Computed values

Compound, Symmetry, measured, Functional, Result
FeScAs2O8, "P2/m, #10", -, r2SCAN+U, ΔH_f -1.95 eV per atom
D03-type vanadium-gallium, -, -, r²SCAN, V/N 13.9 Å³ per atom
AgGaP2S6, "P-31c, #163", -, r2SCAN+rVV10, net magnetic moment μ 0.00 μB/atom
Pb2Sb4Te2Se3, R-3m, -, GGA-PBE, net magnetic moment μ 0.00 μB/atom
RbNaPtC2, "P21/m, #11", -, r2SCAN+rVV10, net magnetic moment μ 0.00 μB/atom
TiRhGa, "P63/mmc, #194", -, r²SCAN, ΔH_f -0.79 eV per atom
CsAgMnF7, "P21/m, #11", -, r2SCAN+U, V/N 16.0 Å³ per atom
ZrTiTe4, "P2/m, #10", -, r²SCAN, shear modulus 14.9 GPa; Young's modulus E 36 GPa
AlB2-type gadolinium disilicide, -, -, GGA-PBE, ΔH_f -0.59 eV per atom
CdNi2O3, "P21/m, #11", -, r2SCAN+U, density 7.40 g/cm³; E_hull (compound itself excluded from the hull) 69 meV/atom
niningerite (magnesium monosulfide), -, volume = 17.61 Å³/atom (diffraction), r²SCAN, V/N 17.6 Å³ per atom
GdBiTe, P4/nmm, -, r²SCAN, net magnetic moment μ 0.00 μB/atom
Cs2LiAlP2, "P-4m2, #115", -, HSE, calculated energy band gap 1.53 eV
arsenic anhydride (As2O5), "I213, #199", As2O5 (P212121): formation enthalpy = -924.9 kJ/mol, HSE, ΔH_f -0.95 eV per atom
LiCdVO4, Cmcm, -, r2SCAN+U, density 4.53 g/cm³; E_hull (compound itself excluded from the hull) -10 meV/atom
AcTaO4, "I41/a, #88", -, r²SCAN, calculated energy band gap 5.60 eV